Computed values

r²SCAN run on HfNb2Mo3 in P4/mmm finished: ρ(300 K) = 13.6 micro-ohm cm
PBEsol run on calcium mercury fluoride (CaHgF4) in P4/mmm finished: polycrystalline transverse sound velocity = 1.989 km s⁻¹, elastic Debye temperature θ_D = 278.6 K
PBEsol run on zinc telluride (ZnTe) in P6_422, +2.25% axial strain in the [0001] direction finished: theoretical band gap E_g = 0.55 eV [measured: unstrained ZnTe (F-43m): band gap 2.26 eV (298 K)]
HSE06 run on SrTe2 in C2/c finished: theoretical band gap E_g = 0.79 eV
PBEsol run on baddeleyite-type TaNO, (001)-plane biaxial strain: +2% finished: lowest optical phonon frequency at Γ (imaginary shown as negative) = 119.3 cm⁻¹, direction-averaged optical dielectric constant = 8.871, polarization-averaged long-wavelength refractive index = 2.978
HSE06+D3(BJ) run on ZrTe2S6 in C2/m (remark: doubtful) finished: reciprocal of the direction-averaged inverse hole effective mass = 0.342 m0
DD-RSH-CAM run on GaTaO4 in Cmmm, +3% uniaxial strain along [010] finished: theoretical band gap E_g = 4.66 eV [measured: unstrained GaTaO4 (P2/c): band gap 4.61 eV (powder, diffuse reflectance)]
PBEsol run on Li3VS2Se2 in Cmm2 (remark: doubtful) finished: reciprocal of the direction-averaged inverse hole effective mass = 1.572 m0